Calculated properties

LiNi3 (space group Imm2) was studied in r2SCAN, Reuss's bound at 300 K, where its Reuss bulk modulus at 300 K by r2SCAN equals 138.7 GPa.
Within r2SCAN, Reuss's bound at 300 K, 2H-cuprous aluminate (space group P63/mmc) is found to have a Reuss bulk modulus at 300 K by r2SCAN of 173.9 GPa. Experimentally, CuAlO2 (R-3m) has a bulk modulus of 200 GPa (high-pressure X-ray diffraction).
Within r2SCAN, Reuss's bound at 300 K, calcium peroxide (CaO2) (space group C2/c) is found to have a Reuss bulk modulus at 300 K by r2SCAN of 93.3 GPa.
Within r2SCAN, Reuss's bound at 300 K, La3Tm (space group Pm-3m) is found to have a Reuss bulk modulus at 300 K by r2SCAN of 27.7 GPa.
Within r2SCAN, Reuss's bound at 300 K, ordered Hf0.5Zr0.5Cu (space group P1) is found to have a Reuss bulk modulus at 300 K by r2SCAN of 126.2 GPa.
Within r2SCAN, Reuss's bound at 300 K, MgSc2O4 (space group Fd-3m) is found to have a Reuss bulk modulus at 300 K by r2SCAN of 150.6 GPa.
ScGa3S6 (space group P-31c) was studied in r2SCAN, Reuss's bound at 300 K, where its Reuss bulk modulus at 300 K by r2SCAN equals 13.9 GPa.
Within r2SCAN, Reuss's bound at 300 K, Ca2Al3O6 (space group I-43m) is found to have a Reuss bulk modulus at 300 K by r2SCAN of 50.9 GPa.